Calculated properties

Formula	Symmetry	Case	Functional	Cell volume per atom [Å³/atom]	measured
Cd2Ge2P3Sb	C2	-	GGA-PBEsol	24.1	-
ordered GeSe0.5S0.25Te0.25	Cmmm	-	B3LYP	24.4	-
CdHfO3 (cadmium hafnate)	R-3	biaxially strained by +1.6% in the (10-10) plane	HSE	13.4	-
ordered Ga0.8Al0.2As	Imm2	-	GGA-PBEsol	22.7	-
Y2ZrScP2	Immm	-	GGA-PBEsol	20.1	-
LaAlSeS	Pm	-	LDA	22.3	-
SICl	P1	-	HSE06+D3	37.4	-
Pb7Se5Te2	R-3m	-	r2SCAN+rVV10	30.4	-
Ca2MgSi3	R-3m	-	r²SCAN	19.9	-
Ba2MgF6	P-3m1	-	r²SCAN	14.3	-
KTaO3 (potassium metatantalate)	Pm-3m	biaxially strained by +0.75% in the (110) plane	GGA-PBEsol	12.8	unstrained KTaO3 (Pm-3m): volume = 12.69 Å³/atom (298 K, diffraction)
zinc-blende AlP	F-43m	-	BLYP	22.0	-